Simulation summary

[PET-OMAD-S (machine-learned potential)] cristobalite-type boron phosphate: B_0 = 55 GPa; vs lab value: bulk modulus 56 GPa (powder, high-pressure X-ray diffraction)